First-principles data

CdF<sub>2</sub> (cadmium fluoride) in P4<sub>2</sub>/mnm, at 2.5 GPa by PBEsol => atomic volume 15 Å3/atom; vs observed: CdF2 (Fm-3m) at ambient pressure: volume 13.03 Å³/atom (diffraction)
CdMnS<sub>2</sub> in R3m by WC (remark: not the ground state) => total magnetic moment per atom 1.2 Bohr magnetons per atom
SrTiO3 in P63/mmc by LDA (remark: doubtful: it includes the strain energy of another functional's geometry) => E<sub>form</sub> -3.5 eV per atom; vs observed: SrTiO3 (Pm-3m): formation enthalpy -1672.4 kJ/mol (298 K)
Sn3Si5 in P3m1 by PET-OMAD-S (machine-learned potential) (remark: without LO-TO splitting) => highest-frequency Γ mode without LO–TO splitting 436 cm⁻¹
ordered InP<sub>0.2</sub>As<sub>0.4</sub>Sb<sub>0.4</sub> in R3m by revTPSS (remark: doubtful) => density of states within about 0.2 eV of the Fermi energy 0.029 states/eV per atom
Li2BiNbO6 in R3 by PBEsol => hole effective mass m<sub>h</sub>* harmonically averaged over directions 2.352 m₀
Zr<sub>3</sub>GeO<sub>8</sub> in Pmmm, +1% [010] uniaxial strain by PBE => atomic volume 12 Å3/atom; vs observed: unstrained Zr3GeO8 (I-42m): volume 10.91 Å³/atom (diffraction)
Cs2FeO2 in Ibam by PBE+U => E<sub>form</sub> -1.4 eV per atom
BaSe<sub>3</sub> (barium triselenide) in P-42<sub>1</sub>m, +0.75% biaxial strain parallel to (001) by PBEsol => lowest zone-center optical phonon frequency (negative if imaginary) 57.26 cm⁻¹
awaruite (FeNi<sub>3</sub>) by optB88-vdW (remark: doubtful) => average Fermi velocity 2.951 10⁵ m/s
HfGe<sub>2</sub>SiO<sub>8</sub> in Pmmm by PBEsol => atomic volume 10 Å3/atom
β-diantimony tetroxide in C2/c by PBEsol => shortest distance between antimony and a neighbouring atom 1.979 Å
marcasite FeTe2 in Pnnm, +2% uniaxial strain along [010], other dimensions held by PET-OMat-S (machine-learned potential) => lowest zone-center optical phonon frequency (negative if imaginary) 106.8 cm⁻¹
Ti<sub>3</sub>Hf<sub>2</sub>C<sub>2</sub>N<sub>3</sub> in Imm2, +2% biaxial strain parallel to (001) by r2SCAN => a 3.183 Å, b-axis length 4.503 Å, unit-cell edge length c 15.40 Å, theoretical density 8.525 g/cm3, mean nearest-neighbor separation 2.185 Å, minimum first-shell distance around Hf 2.228 Å
Ga<sub>4</sub>C in R-3m, +1% biaxial strain parallel to (0001) by LAK => density of states within about 0.4 eV of the Fermi energy 0.194 states/eV per atom
Zr<sub>3</sub>Al<sub>3</sub>C<sub>5</sub> in P6<sub>3</sub>/mmc, [0001] axis strained by +3%, remaining dimensions unchanged by PBEsol => mean nearest-neighbor separation 2.153 Å, minimum first-shell distance around Zr 2.307 Å, maximum distance from Zr to its first-shell neighbors 2.493 Å
NaCrSnO<sub>4</sub> in Imma by r2SCAN => total magnetic moment per atom 0.0 Bohr magnetons per atom
SrAl2SnO6 in I-42m by PBEsol => E<sub>form</sub> -2.5 eV per atom
AlBN2 in P3m1, -4.5% biaxial strain in the (0001) plane by PBE (remark: without LO-TO splitting) => highest-frequency Γ mode without LO–TO splitting 1162 cm⁻¹
ordered Al<sub>0.25</sub>In<sub>0.75</sub>Sb in Cm by r2SCAN => theoretical density 5.288 g/cm3, mean nearest-neighbor separation 2.758 Å, a 16.94 Å, b-axis length 4.557 Å, unit-cell edge length c 7.883 Å, angle β between the conventional lattice vectors a and c 117.6 degrees
HTlO2 in Pa-3 by PET-OMat-S+D3(BJ) (machine-learned potential) => atomic volume 11 Å3/atom
ScCu2AlO4 in P2/m by MACE-MPA-0 (machine-learned potential) => lowest zone-center optical phonon frequency (negative if imaginary) 91.31 cm⁻¹
HfZr5N6 in C2/m, +1% biaxial strain in the (100) plane by r2SCAN => density of states within about 0.4 eV of the Fermi energy 0.299 states/eV per atom
TaSnS<sub>2</sub>Se<sub>2</sub>, nanosheet, biaxial in-plane strain ε = -1.6% by PBE => WF 5.3 eV